Calculated properties

Compound & Symmetry & System & Functional & Remark & Result & measured \\
\hline
YC & Cmcm & - & HISS+SOC & - & volume 16.0 Å³ per atom & - \\
C6H6O4 & P2_1 & pressurized to 1 GPa & r2SCAN+D3(BJ)-ATM & - & calculated band gap 3.59 eV & - \\
NaNbO6PbSr & F-43m & - & r2SCAN meta-GGA & - & volume 13.7 Å³ per atom & - \\
MgO2V & C2/m & - & DFT (PBEsol) & - & lattice constant a 4.933 Å; lattice constant b 3.002 Å; lattice constant c 5.307 Å; density 4.794 g/cm³; mean distance to the nearest neighbour 2.061 Å; β of the conventional cell 109.0 ° & - \\
Al8C2OS7 & Cm & (010) plane strained biaxially by -0.75% & MACE-MPA-0 (machine-learned potential) & - & volume 18.8 Å³ per atom & - \\
In2Mg3Ni2 & R-3m & - & PBEsol+DMFT & - & calculated band gap 0.00 eV & - \\
BGe2Mn6 & P-62m & uniaxial ε_[11-20] = +1.5%, ε⊥ = 0 & r2SCAN meta-GGA & - & mean distance to the nearest neighbour 2.390 Å; shortest distance from B to its first shell of neighbours 2.202 Å; longest distance from B to its first shell of neighbours 2.203 Å & - \\
Ta4GaB & P4/mcc & - & PET-OMAD-S (machine-learned potential) & - & bulk modulus 196 GPa & - \\
scandium antimonide & P4/mmm & - & DFT (PBEsol) & doubtful & energy of formation -0.68 eV per atom & ScSb (Fm-3m): formation enthalpy = -224 kJ/mol (298 K, direct synthesis calorimetry) \\
IrAuS4 & P2/m & +2.25% biaxial strain in the (001) plane & TASK & - & mean electron mass 0.54 electron masses & - \\
lithium peroxide & P6_3/mmc & starting prototype: wurtzite & TM & - & energy of formation -0.96 eV per atom & LiO (hexagonal, P63/mmc): formation enthalpy = -1.6392 eV/atom (298 K) \\
C12H16Cl2AuN4O2 & P-1 & +1.6% biaxial strain in (001), no Poisson relaxation & r2SCAN meta-GGA & - & calculated band gap 0.00 eV & - \\
CuPdSn4 & P4/mmm & - & PET-OMat-S (machine-learned potential) & - & volume 23.2 Å³ per atom & - \\
Mo3S6Te2Ti & P3m1 & (0001) plane strained biaxially by -1.6% & HSE06+D3(BJ) & - & calculated band gap 0.00 eV & - \\
LaV2O6 & C2/m & - & DFT (PBEsol) & - & largest spin moment on one atom 0.354 μB & - \\
Ge2IrNi3Si2 & Pm & uniaxial [001] strain of -2.4% & DFT (PBEsol) & - & density of states within about 0.2 eV of the Fermi level 0.299 states/eV per atom; energy relative to the unstrained cell 3.805 meV/atom; uniaxial stress, positive in tension -3.709 GPa & - \\
AgF2LiSn2Te2 & P-4m2 & - & DFT (PBEsol) & - & hole mass (harmonic mean over directions) 0.576 m_e & - \\
As3PPu4 & Pm-3m & (001) plane strained biaxially by +0.5% & MGGAC & - & net moment 2.46 μB per atom & - \\
Ni5Rh4 & I4/mmm & - & r2SCAN meta-GGA & - & volume 12.2 Å³ per atom & - \\
InGa7Se5S3 & P3m1 & - & HSE12s & - & calculated band gap 2.03 eV & - \\
Ga2Y3Zn & I4/mmm & I4/mmm-ordered, unlike-pair fraction 56% & PET-MAD-S 1.6 (machine-learned potential) & - & energy of formation -0.59 eV per atom & - \\
Ge3PdSr & I4mm & - & HSE06 hybrid DFT & - & energy of formation -0.59 eV per atom & - \\
Cd6SSe6Sn & R3m & - & DFT (PBEsol) & - & density of states within about 0.4 eV of the Fermi level 0.122 states/eV per atom; shear modulus (Hill average) 30.87 GPa; Young's modulus (Hill average) 80.79 GPa; elastic constant C11 109.5 GPa; elastic constant C12 49.20 GPa; elastic constant C13 52.34 GPa & - \\
GaPd2Zr & Fm-3m & - & MACE-MPA-0 (machine-learned potential) & - & energy of formation -0.73 eV per atom & - \\
As3In4S4SbSi4 & R3m & - & HSE06 hybrid DFT & doubtful: it includes the strain energy of another functional's geometry & energy of formation -0.02 eV per atom & - \\
CdO & Fm-3m & - & HSE12s & - & calculated smallest direct gap 2.497 eV & smallest direct gap = 2.3 eV (rock salt) \\
Ge3S3SeSn3Te2 & P1 & - & DFT (PBEsol) & - & volume 24.3 Å³ per atom & - \\
FeSbO4 & I41md & spins ferromagnetic & SCAN & doubtful: it includes the strain energy of another functional's geometry & energy of formation -1.59 eV per atom & - \\
RaSSrTe & Cm & - & PET-MAD-S 1.6 (machine-learned potential) & - & bulk modulus 39 GPa & - \\
B3N2P & Fmm2 & at 1 GPa & r2SCAN+D3(BJ) & - & onset of strong absorption (10 per μm) 2.517 eV; reflectance at 589 nm 25.84 %; refractive index at 589 nm 3.068; extinction coefficient at 589 nm 0.009; refractive index at 193 nm 1.688; extinction coefficient at 193 nm 0.935 & - \\
Pd5Bi & Cmme & +2.25% uniaxial strain along [100] & optB86b-vdW & - & density of states within about 0.4 eV of the Fermi level 0.800 states/eV per atom & - \\
AlCo3Mn2 & Cmmm & - & DFT (PBEsol) & - & lattice constant a 3.952 Å; lattice constant b 11.87 Å; lattice constant c 2.842 Å; density 7.816 g/cm³; mean distance to the nearest neighbour 2.421 Å & - \\